- Cs3PO2S2 (#44): r2SCAN meta-GGA energy of formation -1.76 eV/atom
- WMoRuNi (#47): PET-OMat-S (machine-learned potential) lowest optical phonon at the zone centre (negative if imaginary) 118.5 cm⁻¹
- IrAgCu2Al4 (P3m1): r2SCAN+SOC calculated band gap 0.00 eV
- K2LiNbO4 (#82): GGA-PBEsol bulk modulus 38 GPa
- CaF2 (#225): r2SCAN meta-GGA energy of formation -4.25 eV/atom; vs experiment: formation enthalpy = -1228 kJ/mol, or -4.2425 eV/atom (298 K)
- NiAs-type NbS, +3% equibiaxial strain in (10-10): HISS volume 15.7 Å³/atom; vs experiment: unstrained NbS (P63/mmc): volume = 15.42 Å³/atom (diffraction)
- Rb2Sb2STeSe2 (#1): PET-OMAD-S (machine-learned potential) bulk modulus 13 GPa
- ScNb2Mn3 (#123): r2SCAN meta-GGA (remark: doubtful: the run may have ended in a false, metastable or unconverged electronic or spin state; without LO-TO splitting) top optical phonon 269 cm-1
- Rh5Zn (#65): r2SCAN meta-GGA density of states within about 0.2 eV of the Fermi level 1.254 states/eV per atom
- Mg4CdS5 (I-4m2): GGA-PBEsol lowest optical phonon at the zone centre (negative if imaginary) 53.74 cm⁻¹, mean electronic relative permittivity 4.489, mean lattice thermal conductivity at 300 K 9.942 W/(m K), lattice thermal conductivity across the c axis at 300 K 12.36 W/(m K), mean lattice thermal conductivity at 300 K with a single isotope of each element 10.26 W/(m K), long-wavelength refractive index (mean over directions) 2.119
- FeBiTe (#14): PBE0 (remark: doubtful: the cells may differ in a second way, such as a distortion that only some of them made, so their differences needn't come from the stated change) calculated smallest direct gap 1.596 eV
- gamma-P3N5: GGA-PBEsol calculated band gap 2.54 eV; vs experiment: P3N5 (amorphous): optical gap = 5.1 eV (film, approximate value)
- YZrNb2Ge2 (#99): GGA-PBEsol density of states within about 0.2 eV of the Fermi level 0.740 states/eV per atom, elastic constant C11 158.8 GPa, elastic constant C12 161.1 GPa, elastic constant C13 71.53 GPa, elastic constant C33 248.6 GPa, elastic constant C44 78.36 GPa
- TaNiSi (#216), at a pressure of 10 GPa: HSE12s calculated band gap 0.00 eV
- KHg2InSe4 (#23): r2SCAN meta-GGA lowest optical phonon at the zone centre (negative if imaginary) 35.84 cm⁻¹, mean electronic relative permittivity 5.795, long-wavelength refractive index (mean over directions) 2.407
- BaPb3Te4 (#65): GGA-PBEsol volume 35.6 Å³/atom
- chalcopyrite AgGaSe2 (I-42d), at 1.5 GPa: B3PW91 volume 24.6 Å³/atom; vs experiment: AgGaSe2 (I-42d) at ambient pressure: volume = 24.26 Å³/atom (diffraction)
- Nb3AsP2 (Fdd2): DFT-LDA energy of formation -0.99 eV/atom
- NaInSnF6 (P312): QSGW calculated smallest direct gap 7.333 eV
- NaIn3P2Se2 (#115): r2SCAN meta-GGA (remark: without LO-TO splitting) top optical phonon 328 cm-1
- Mg5Sc3 (#139): rev-vdW-DF2 energy of formation -0.03 eV/atom
- Fe3GaZn2 (#191), constrained to the Fe3GaSn2 lattice: BEEF-vdW density of states within about 0.4 eV of the Fermi level 1.076 states/eV per atom, largest spin moment on one atom 2.459 μB
- Ru2IrSi3 (#123): HSE06 hybrid DFT energy of formation -0.66 eV/atom
- CoNiIr4 (#123): MACE-MPA-0 (machine-learned potential) (remark: without LO-TO splitting) top optical phonon 231 cm-1
- Au2AgZn (#166): GGA-PBEsol resistivity times mean free path, ρλ (mean over directions) 9.473 10⁻¹⁶ Ω m², resistivity times mean free path, ρλ (in the basal plane) 9.537 10⁻¹⁶ Ω m², resistivity times mean free path, ρλ (along c) 9.347 10⁻¹⁶ Ω m², Poisson's ratio (Hill average) 0.407, longitudinal speed of sound in a polycrystal 3.517 km/s, transverse speed of sound in a polycrystal 1.390 km/s
- Sn6S5Se (C2/m): r2SCAN meta-GGA density 5.258 g/cm³, mean distance to the nearest neighbour 2.855 Å, lattice constant a 7.149 Å, lattice constant b 12.46 Å, lattice constant c 7.163 Å, β of the conventional cell 109.6 °
- SnI2 (#12): rVV10 lowest optical phonon at the zone centre (negative if imaginary) 19.86 cm⁻¹
- YMgPt2Sb2 (#115): PET-OMAD-S (machine-learned potential) transverse speed of sound in a polycrystal 2.062 km/s, elastic Debye temperature 245.5 K
- VNi (#123): WC density of states within about 0.2 eV of the Fermi level 0.943 states/eV per atom, mean Fermi velocity 3.535 10⁵ m/s
- monteponite (CdO), +1.6% equibiaxial strain in (001): r2SCAN meta-GGA volume 13.2 Å³/atom; vs experiment: unstrained CdO (Fm-3m): volume = 12.95 Å³/atom (diffraction)
- CoSb2-type IrN2, +1.2% axial strain in the [010] direction: r2SCAN meta-GGA volume 9.2 Å³/atom
- Mg3BN3 (#123), input structure in space group P4/mmm: GGA-PBEsol (remark: without LO-TO splitting) top optical phonon 1740 cm-1